CsThMo2O8Cl (P21/c): calculated and measured properties

Volume
- expt.: 18.84 Å³/atom (100 K, diffraction)
- calculated, r2SCAN: 19.35 Å³/atom